Within HSE06@PBE, Al2Mg3N4 (space group C2/c, #15) ((010) in-plane biaxial strain of -2.25%) is found to have a theoretical direct gap Eg,dir of 4.198 eV.
Al3As2P (space group P3m1, #156) ((0001) in-plane biaxial strain of +2.4%) was studied in DFT (r2SCAN), where its total energy per atom referenced to zero strain equals 13.70 meV atom⁻¹ and its average in-plane stress (tensile positive) equals 4.033 GPa.
Within DFT-PBEsol, ordered Sn0.625Si0.375 (space group R3m, #160) is found to have an enthalpy of formation of 0.13 eV per atom.
CaO6PbRu2 (space group I-42m, #121) was studied in DFT-PBE, where its net magnetic moment μ equals 0.33 Bohr magnetons per atom.
GeSSe (space group P3m1, #156) was studied in optB88-vdW, where its enthalpy of formation equals -0.22 eV per atom.
Within PET-MAD-S 1.6 (machine-learned potential), ordered Sn0.25Si0.75O2 (space group Pmm2, #25) (uniaxial strain ε = +2% along [001]) is found to have a total energy per atom referenced to zero strain of 5.426 meV atom⁻¹ and an axial stress under uniaxial loading (tensile positive) of 9.717 GPa.
LaY4As5 (space group R-3m) was studied in SevenNet-0 (machine-learned potential), where its lowest Γ-point phonon frequency excluding acoustic modes (imaginary reported as negative) equals 49.82 cm-1.
ordered Si0.5Ge0.5 (space group P3m1, #156) was studied in HSE06@PBE, where its theoretical energy band gap equals 1.12 eV. Measurements on Si0.5Ge0.5 (alloy, amorphous) find an optical gap of 1.45 eV (film, hydrogenated a-Si,Ge:H, about 50 at.% Ge, glow discharge, Tauc plot).
BaSrHf2O6 (space group Imm2) (at 10 GPa) was studied in DFT-PBEsol (remark: without LO-TO splitting), where its highest Γ-point phonon frequency equals 859 cm-1.
AlGaIn4N6 (space group Cm, #8) (uniaxial strain ε = -3.6% along [100]) was studied in HSE06@PBE, where its theoretical energy band gap equals 1.53 eV.
cubic Br3CsPb (space group Pm-3m, #221) (uniaxial strain ε = -1.6% along [111]) was studied in GLLB-SC, where its mh* (harmonic average over directions) equals 0.199 m_0. Measurements on unstrained Br3CsPb (Pnma) find a hole mass of 0.24 m_e (single crystal, angle-resolved photoelectron spectroscopy).
Ca2ClN (space group R-3m, #166) was studied in DFT-PBE, where its average electronic part of the relative permittivity equals 4.667.
Mn4O8Zn (space group R-3m, #166) was studied in DFT-PBEsol, where its net magnetic moment μ equals 0.79 Bohr magnetons per atom.
Within DFT-PBEsol, ordered Hf0.5Zr0.5TaSi2 (space group Pmm2, #25) ((001) plane strained biaxially by +2%, remaining dimensions unchanged) is found to have a near-Fermi-level density of states (DOS, window half-width ≈ 0.2 eV) of 0.454 states/eV per atom.
InSeTeTl (space group Ima2, #46) was studied in DFT-PBE (remark: doubtful: it includes the strain energy of another functional's geometry), where its enthalpy of formation equals -0.41 eV per atom.
Within PET-OMat-S (machine-learned potential), Bi2Ni3Sn2 (space group C2/m, #12) is found to have a V/N of 19.7 Å3/atom.